Calculated properties

According to AM05, the (111) surface of W (wolfram) (15.6 Å thick film) has a density of states at the Fermi energy of 0.426 states/eV per atom.
At the PBE+D3 level, a thin film exposing the (10-10) face of Mg2O3Zn (slab thickness ca. 10 Å, Miller indices {211} referred to the underlying cubic lattice) shows an E_vac − E_CBM of 3.99 eV.
According to PBEsol, a neutral S vacancy (VS) (site 1 of 8) in ordered Cd0.125Hg0.125Zn0.75S (P3m1, trigonal) (48-atom host supercell) has an average outward movement of the atoms coordinating the defect site of -0.375 Å and a greatest distance moved by any host atom of 0.533 Å.
At the HSE06@PBE level, a neutral C vacancy (VC) (5-fold site) in C4KLa (C2, monoclinic) (24-atom host supercell) (remark: doubtful) shows a computed width of the largest electronic gap close to E_F of 1.448 eV.
According to PBEsol, an In dopant on an Ag site (InAg) in AgPt2Zn (Pmmm, orthorhombic) (1-in-8 doping, with +1% equibiaxial strain parallel to (100), a {100} plane of the underlying tetragonal lattice) has an electronic DOS in a window of about ±0.4 eV centered on the Fermi energy of 0.342 states/eV per atom.
According to PBE, a neutral native Si interstitial (Si_i) in Ge5Si (P3m1, trigonal) (24-atom host supercell) has a computed energy separation between the highest filled and lowest empty states of 0.000 eV.
According to PBE+D3, a free-standing 2D crystal of BiSbTe3 (R3m, rhombohedral) (number of layers: 1) has a computed E_g of 0.83 eV.
According to r2SCAN, the (11-20) surface of C2SiW (P63mc, hexagonal) (4.7 Å thick film) (remark: doubtful: it includes the strain energy of another functional's geometry) has a surface energy of 2.11 J/m^2.
According to PET-MAD-S 1.6 (machine-learned potential), the (110) surface of ordered Hf0.5Zr0.5O2 (I41/a, tetragonal) (3.6 Å thick film) has a surface energy of 1.10 J/m^2.
According to SevenNet-l3i5 (machine-learned potential), alpha-cristobalite silicon(IV) oxide (P41212, tetragonal) has a volume of 15.4 Å³/atom. Experimentally, it has a volume of 14.27 Å³/atom (diffraction).
According to MACE-MPA-0 (machine-learned potential), the (100) surface of CoGePtSi (Pmn21, orthorhombic) (5.2 Å thick film) has a surface energy of 1.54 J/m^2.
At the PBE level, a thin film exposing the (001) face of MnP (manganese monophosphide) (roughly 9 Å in thickness, outermost P sites occupied by B) shows an electronic DOS in a window of about ±0.2 eV centered on the Fermi energy of 0.772 states/eV per atom, a spin polarization near E_F of -26.96 % and a largest atomic spin magnetic moment of 1.912 Bohr magnetons.
At the r2SCAN+rVV10 level, the (001) surface of Ge2O6Ti (C2, monoclinic) (17.6 Å thick film) shows a computed smallest direct gap of 4.462 eV.
According to PBE, the (001) surface of Co3Ir2 (Immm, orthorhombic) (12.9 Å thick film) has a WF of 4.87 eV.
At the PET-OMAD-S+D3(BJ) (machine-learned potential) level, a sheet of Sb2SSeTe (R3m) (1 layer) shows a cleavage energy E_cl of 0.68 J/m^2.
At the PBEsol level, N substituting for O (site 3 of 4) in TiSiO4 (P21) (4.17% N) shows a net magnetic moment of the simulation cell (spin only) of 1 Bohr magnetons and a largest atomic spin magnetic moment of 0.495 Bohr magnetons.